* ordered BaZr0.5Ti0.5O3 [P4/mmm, tetragonal], biaxially strained by -1.6% in the (100) plane: PET-OMat-S (machine-learned potential) volume 13.8 Å³/atom
* Sr2ScNbO6 [I4/m], +3% uniaxial strain along [100]: r2SCAN (remark: doubtful: the result may have an error that comes from the set-up or the analysis) electron effective mass 0.77 m_e
* L12 Pt3In [Pm-3m]: PBEsol bulk modulus 229 GPa
* TaMo3S8 [Pmm2], -1.6% uniaxial strain along [001]: PBE density of states within about 0.4 eV of the Fermi level 0.226 states/eV per atom
* chalcopyrite CuGaTe2, biaxially strained by -1.6% in the (001) plane: PW91 volume 28.2 Å³/atom
* Ni6Al2BiSb [Pmm2], on the lattice of Ni6In2BiSb: r2SCAN density of states within about 0.2 eV of the Fermi level 0.594 states/eV per atom
* MoN [P63/mmc, hexagonal], biaxially strained by -2% in the (0001) plane: MACE-MPA-0 (machine-learned potential) volume 9.7 Å³/atom [lab value: unstrained MoN (P63mc): volume = 10.01 Å³/atom (diffraction)]
* MnPd [R-3m, rhombohedral]: PW91 (remark: not the ground state) density of states within about 0.2 eV of the Fermi level 0.701 states/eV per atom, mean Fermi velocity 5.098 10⁵ m/s, spin polarisation near the Fermi level -56.75 %, largest spin moment on one atom 4.028 μB [lab value: MnPd (P4/mmm): ordered moment = 4.4 μB (for Mn, neutron diffraction)]